Calculations on Ni2AuSn (space group Fm-3m) with PBE yield an E_form of -0.10 eV atom⁻¹. With SevenNet-l3i5 (machine-learned potential), we obtain for the sodium lithium niobium selenide NaLiNbSe2 (space group No. 156) (remark: doubtful: it includes the strain energy of another functional's geometry) an E_form of -0.65 eV atom⁻¹. With SevenNet-0 (machine-learned potential), we obtain for the copper cobalt sulfide CuCo2S4 (space group No. 227) an E_form of -0.43 eV atom⁻¹. Calculations on Ba2Hf2Se3Te3 (space group No. 187) with PBEsol yield an E_form of -1.39 eV atom⁻¹. With r2SCAN, we obtain for BiNbO4 (space group Cmmm) (remark: doubtful: it includes the strain energy of another functional's geometry) an E_form of -2.09 eV atom⁻¹. Calculations on the ruthenium antimonide RuSb4 (space group No. 2) with PBE (remark: doubtful: it includes the strain energy of another functional's geometry) yield an E_form of -0.01 eV atom⁻¹. Calculations on HfSiC2 (space group No. 186) with PBEsol (remark: doubtful) yield an E_form of -0.06 eV atom⁻¹. With LDA, we obtain for the potassium strontium phosphide K5Sr2P3 (space group No. 69) an E_form of -0.62 eV atom⁻¹. With MACE-MPA-0 (machine-learned potential), we obtain for the tin zinc oxide SnZnO2 (space group No. 99) (remark: doubtful: it includes the strain energy of another functional's geometry) an E_form of -1.30 eV atom⁻¹. Calculations on Hf2Cd intermetallic (space group No. 139) with rVV10 yield an E_form of -0.08 eV atom⁻¹. With PBE, we obtain for the barium zirconium lead oxide BaZrPb2O7 (space group No. 74) (remark: doubtful: it includes the strain energy of another functional's geometry) an E_form of -1.81 eV atom⁻¹. With MACE-MPA-0 (machine-learned potential), we obtain for the magnesium hafnium oxide MgHfO3 (space group No. 12) an E_form of -3.31 eV atom⁻¹. With PBE, we obtain for Dy2Co2In3 (space group Pnma) an E_form of -0.28 eV atom⁻¹. Calculations on TiCu (space group R-3m) with revPBE (remark: doubtful: it includes the strain energy of another functional's geometry) yield an E_form of 0.14 eV atom⁻¹. Measurements on TiCu (P4/nmm) find a formation enthalpy of -22.2 kJ/mol (powder, calorimetry). Calculations on K3NaAu8 (space group P3m1) with SCAN (remark: doubtful: it includes the strain energy of another functional's geometry) yield an E_form of -0.37 eV atom⁻¹. With PBE, we obtain for PdSn4 intermetallic (space group No. 68) an E_form of -0.22 eV atom⁻¹. In the lab, it shows a formation enthalpy of -135 kJ/mol. Calculations on the tungsten titanium silicide WTiSi2 (space group No. 26) with r2SCAN yield an E_form of -0.36 eV atom⁻¹. With PBEsol, we obtain for tausonite (SrTiO3) an E_form of -3.24 eV atom⁻¹. In experiments on it, the formation enthalpy is -1672.4 kJ/mol, or -3.4666 eV/atom (298 K). Calculations on ordered CdS0.8Se0.2 (space group No. 160) with r2SCAN+D4 yield an E_form of -0.83 eV atom⁻¹. With r2SCAN, we obtain for the scandium telluride ScTe (space group No. 225) an E_form of -1.27 eV atom⁻¹. Calculations on the yttrium tantalum oxide YTaO4 (space group No. 115) with r2SCAN (remark: doubtful: it includes the strain energy of another functional's geometry) yield an E_form of -3.33 eV atom⁻¹. As measured, YTaO4 (M' monoclinic, P2/c) has a formation enthalpy of -2067 kJ/mol (powder, 298 K, oxide melt solution calorimetry with literature oxide enthalpies). With PET-MAD-S 1.6 (machine-learned potential), we obtain for PbCdI4 (space group P4/mmm) an E_form of -0.63 eV atom⁻¹. With LDA, we obtain for ordered Sn0.75Ge0.25O (space group No. 8) (remark: doubtful: it includes the strain energy of another functional's geometry) an E_form of -1.21 eV atom⁻¹. With LDA, we obtain for the hafnium zirconium vanadium telluride Hf2ZrVTe8 (space group No. 164) (remark: doubtful: it includes the strain energy of another functional's geometry) an E_form of -0.68 eV atom⁻¹. With PET-MAD-S 1.6 (machine-learned potential), we obtain for In3GaNSb3 (space group No. 25) an E_form of 0.06 eV atom⁻¹. With LDA, we obtain for tetrataenite (FeNi) (remark: doubtful: it includes the strain energy of another functional's geometry) an E_form of -0.03 eV atom⁻¹. With RPBE, we obtain for CoCuAl2 intermetallic (space group No. 187) (remark: doubtful: it includes the strain energy of another functional's geometry) an E_form of -0.22 eV atom⁻¹. With PBE, we obtain for the barium zirconium sulfide BaZrS3 (space group No. 194) an E_form of -1.77 eV atom⁻¹. Calculations on VFe2Sn (space group Fm-3m) with WC (remark: not the ground state; doubtful: it includes the strain energy of another functional's geometry) yield an E_form of -0.07 eV atom⁻¹. Calculations on GePbCSn (space group No. 25) with PBE yield an E_form of 0.78 eV atom⁻¹. Calculations on In2AlAs2Sb (space group P3m1) with PET-OMat-S (machine-learned potential) yield an E_form of -0.21 eV atom⁻¹. With PBE+U, we obtain for VSbO3 (space group No. 9) an E_form of -2.06 eV atom⁻¹.